Computed values

- monoclinic LaHfF7 [No. 4]: DFT-r2SCAN mean atomic volume 17 Å^3/atom
- CoPt8 [I4/mmm], (110) surface: DFT-r2SCAN surface energy 2.0 J/m2
- Hg3TeSe2 [Cc]: r2SCAN+rVV10 bulk modulus 49 GPa
- Pd5HgSb [P4/mmm]: r2SCAN+rVV10 mean atomic volume 17 Å^3/atom
- ZrRhAs [F-43m]: DFT-r2SCAN bulk modulus 160 GPa
- orthorhombic BaAg4Ga2 [No. 65], (1 0 0) surface: DFT-r2SCAN work function φ 3.6 eV
- Mg4TiN4 [P-1]: G0W0 from r2SCAN calculated electronic energy gap E_g in the G0W0 approximation 3.02 eV
- Zr2Zn3Ga [Fmmm], (111) surface: DFT-r2SCAN surface energy 1.6 J/m2
- LiAsO3 [R3c]: DFT-HSE06 E_form -1.5 eV/atom
- Ni3S8 [R-3]: DFT-r2SCAN theoretical density 4.03 g/cc, decomposition energy ΔE_d (compound minus competing phases) 55 meV per atom, E_coh per atom 3.71 eV/atom, N(E_F) 0.32 per eV per atom
- FeTh5Se4 [C2/m]: DFT-r2SCAN elongation ratio of the Wulff shape 1.05, flatness of the Wulff polyhedron 1.03, Wulff area ratio A_{hkl}/A_total for the dominant form 24 %, weighted surface energy of the Wulff shape 0.79 J/m2, nanoparticle formation energy (size 5 nm) -1.214 eV/atom, equilibrium morphology sphericity 0.87
- bismuthinite (Bi2S3) [No. 62]: r2SCAN+rVV10 calculated minimum vertical gap between the valence and conduction bands 1.64 eV; vs measured: Bi2S3 (Pnma): smallest direct gap = 1.7 eV (electrodeposited film)
- monoclinic YTiO3F [No. 12]: DFT-r2SCAN mean atomic volume 14 Å^3/atom
- cubic Mg16CdAl12 [No. 217], (1 1 0) surface: DFT-r2SCAN surface energy 0.7 J/m2
- Sr16V12O39 [P1]: r2SCAN+U theoretical density 5.24 g/cc, decomposition energy ΔE_d (compound minus competing phases) -3 meV per atom
- cubic Pt3Al, (1 1 1) surface: BEEF-vdW, on RPBE's structures E_ads of CO (BEEF-vdW) -1.61 eV
- rhombohedral La3SnO6 [No. 148]: G0W0 with spin-orbit coupling calculated band gap 4.0 eV
- hexagonal BaAu3Bi3 [No. 176], (0001) surface: DFT-r2SCAN surface energy 0.3 J/m2
- Pt4Ag [I4/m], (121) surface: DFT-r2SCAN work function φ 5.5 eV
- B1 ZrN, Ge as a dilute alloying solute: DFT-PBEsol ΔH_sol(Ge) 2.49 eV, enthalpy of dissolution per Ge atom at saturation 2.49 eV, Ge impurity relaxation volume Ω_rel 1.1 Å³
- hexagonal La3HfBi5 [No. 193]: DFT-r2SCAN shear modulus μ 30 GPa, Young's modulus E 77 GPa
- hexagonal WN2 [No. 181]: HSEsol calculated minimum vertical gap between the valence and conduction bands 1.80 eV, calculated energy gap including spin-orbit interaction 1.61 eV, theoretical density 5.75 g/cc, decomposition energy ΔE_d (compound minus competing phases) 327 meV per atom; vs measured: WN2 (phase not stated): density = 7.7 g/cm³ (298 K)
- cubic CuIn5S8 [No. 216]: DFT-HSE06 calculated band gap 1.1 eV; vs measured: CuIn5S8 (alloy, Fd-3m): band gap = 1.5 eV (optical gap)
- tetragonal zircon BiVO4 [No. 141]: DFT-r2SCAN theoretical density 6.26 g/cc, decomposition energy ΔE_d (compound minus competing phases) -61 meV per atom, E_coh per atom 5.17 eV/atom; vs measured: density = 6.25 g/cm³ (dreyerite, X-ray)
- breyite (CaSiO3) [No. 2]: r2SCAN+rVV10 shear modulus μ 46 GPa, Young's modulus E 117 GPa
- orthorhombic Ta2Be3 [No. 63], (1 3 0) surface: DFT-r2SCAN surface energy 3.1 J/m2
- Na2CN2 [C2/m]: DFT-HSE06 calculated band gap 4.7 eV
- Ga8SnSi7O28 [P1]: DFT-r2SCAN shear modulus μ 57 GPa, Young's modulus E 146 GPa
- cubic CoGaSn [No. 216], H at an interstitial site: DFT-r2SCAN single-atom hydrogen binding energy in the host -0.42 eV, volume change on inserting one H atom 4.8 Å³, net cell magnetic moment change ΔM for one added H atom 0.00 μB
- rhombohedral ordered Ga0.5Al0.5Sb [No. 160]: DFT-HSE06 calculated minimum vertical gap between the valence and conduction bands 1.00 eV, calculated energy gap including spin-orbit interaction 0.77 eV
- MgFeTi4O10 [Amm2]: r2SCAN+U theoretical density 3.89 g/cc, decomposition energy ΔE_d (compound minus competing phases) 1 meV per atom; vs measured: Mg0.5Fe0.5Ti2O5 (alloy, pseudobrookite, Cmcm): density = 3.904 g/cm³ (X-ray)
- cubic Zr4Sb3 [No. 220], (2 1 1) surface: DFT-r2SCAN surface energy 1.3 J/m2